Computed values

Calculations on Ag4Pd4Sb4Y3 (No. 215) with a learned potential, at 300 K with vibrations, on a structure that the potential relaxed and DFT didn't yield a mean atomic volume at T = 300 K from a machine-learned force field with lattice vibrations of 20.32 Å3/atom. With a learned potential, at 300 K with vibrations, on a structure that the potential relaxed and DFT didn't, we obtain for Cu4PS (No. 123) a mean atomic volume at T = 300 K from a machine-learned force field with lattice vibrations of 14.19 Å3/atom. With a learned potential, at 300 K with vibrations, on a structure that the potential relaxed and DFT didn't, we obtain for Ba2La2Sb3 (I213) a mean atomic volume at T = 300 K from a machine-learned force field with lattice vibrations of 35.47 Å3/atom. Calculations on BMgPd6Sn (No. 216) with a learned potential, at 300 K with vibrations, on a structure that the potential relaxed and DFT didn't yield a mean atomic volume at T = 300 K from a machine-learned force field with lattice vibrations of 14.67 Å3/atom. With a learned potential, at 300 K with vibrations, on a structure that the potential relaxed and DFT didn't, we obtain for MoGa2Al3 (P6322) a mean atomic volume at T = 300 K from a machine-learned force field with lattice vibrations of 15.54 Å3/atom. Calculations on B4BaPd12 (No. 204) with a learned potential, at 300 K with vibrations, on a structure that the potential relaxed and DFT didn't yield a mean atomic volume at T = 300 K from a machine-learned force field with lattice vibrations of 14.56 Å3/atom. With a learned potential, at 300 K with vibrations, on a structure that the potential relaxed and DFT didn't, we obtain for AgBiCa (No. 62) a mean atomic volume at T = 300 K from a machine-learned force field with lattice vibrations of 26.33 Å3/atom. With a learned potential, at 300 K with vibrations, on a structure that the potential relaxed and DFT didn't, we obtain for V3P (Pm-3n) a mean atomic volume at T = 300 K from a machine-learned force field with lattice vibrations of 12.38 Å3/atom. With a learned potential, at 300 K with vibrations, on a structure that the potential relaxed and DFT didn't, we obtain for layered LiO2V a mean atomic volume at T = 300 K from a machine-learned force field with lattice vibrations of 9.02 Å3/atom. With a learned potential, at 300 K with vibrations, on a structure that the potential relaxed and DFT didn't, we obtain for B4GdNi4 (No. 86) a mean atomic volume at T = 300 K from a machine-learned force field with lattice vibrations of 10.56 Å3/atom. With a learned potential, at 300 K with vibrations, on a structure that the potential relaxed and DFT didn't, we obtain for CuLa2Ni3P4 (No. 115) a mean atomic volume at T = 300 K from a machine-learned force field with lattice vibrations of 15.73 Å3/atom. Calculations on LiNi2CrO4 (I4/mmm) with a learned potential, at 300 K with vibrations, on a structure that the potential relaxed and DFT didn't yield a mean atomic volume at T = 300 K from a machine-learned force field with lattice vibrations of 8.84 Å3/atom. With a learned potential, at 300 K with vibrations, on a structure that the potential relaxed and DFT didn't, we obtain for Sn3Zr5 (No. 193) a mean atomic volume at T = 300 K from a machine-learned force field with lattice vibrations of 22.39 Å3/atom. Calculations on Ga3Tb2Zn (No. 156) with a learned potential, at 300 K with vibrations, on a structure that the potential relaxed and DFT didn't yield a mean atomic volume at T = 300 K from a machine-learned force field with lattice vibrations of 20.21 Å3/atom. Calculations on Au4Ca3Ga5Zn2 (No. 71) with a learned potential, at 300 K with vibrations, on a structure that the potential relaxed and DFT didn't yield a mean atomic volume at T = 300 K from a machine-learned force field with lattice vibrations of 19.37 Å3/atom. Experiment gives Cd2Y (P-3m1) a volume of 24.09 Å³/atom (diffraction). Calculations on Cd2Y (No. 191) with a learned potential, at 300 K with vibrations, on a structure that the potential relaxed and DFT didn't yield a mean atomic volume at T = 300 K from a machine-learned force field with lattice vibrations of 24.11 Å3/atom. Calculations on Ge2Nb2Ti (No. 127) with a learned potential, at 300 K with vibrations, on a structure that the potential relaxed and DFT didn't yield a mean atomic volume at T = 300 K from a machine-learned force field with lattice vibrations of 16.36 Å3/atom. With a learned potential, at 300 K with vibrations, on a structure that the potential relaxed and DFT didn't, we obtain for ScCu4P2 (P42/mnm) a mean atomic volume at T = 300 K from a machine-learned force field with lattice vibrations of 13.49 Å3/atom. In the lab, Ni5Ga3 (Cmmm) shows a volume of 11.92 Å³/atom (diffraction). Calculations on Ni5Ga3 (Cmmm) with a learned potential, at 300 K with vibrations, on a structure that the potential relaxed and DFT didn't yield a mean atomic volume at T = 300 K from a machine-learned force field with lattice vibrations of 11.78 Å3/atom. With a learned potential, at 300 K with vibrations, on a structure that the potential relaxed and DFT didn't, we obtain for B10Co3Nb5 (No. 12) a mean atomic volume at T = 300 K from a machine-learned force field with lattice vibrations of 9.47 Å3/atom. Experimentally, Ni3Ga4 (Ia-3d) has a volume of 13.27 Å³/atom (diffraction). With a learned potential, at 300 K with vibrations, on a structure that the potential relaxed and DFT didn't, we obtain for Ni3Ga4 (Cmmm) a mean atomic volume at T = 300 K from a machine-learned force field with lattice vibrations of 13.37 Å3/atom. Calculations on Cd4PdPt4 (No. 139) with a learned potential, at 300 K with vibrations, on a structure that the potential relaxed and DFT didn't yield a mean atomic volume at T = 300 K from a machine-learned force field with lattice vibrations of 16.53 Å3/atom. As measured, RhAs3 (Im-3) has a volume of 18.86 Å³/atom (diffraction). With a learned potential, at 300 K with vibrations, on a structure that the potential relaxed and DFT didn't, we obtain for RhAs3 (Im-3) a mean atomic volume at T = 300 K from a machine-learned force field with lattice vibrations of 18.90 Å3/atom. Calculations on Tb2Pd2In (P4/mbm) with a learned potential, at 300 K with vibrations, on a structure that the potential relaxed and DFT didn't yield a mean atomic volume at T = 300 K from a machine-learned force field with lattice vibrations of 21.86 Å3/atom.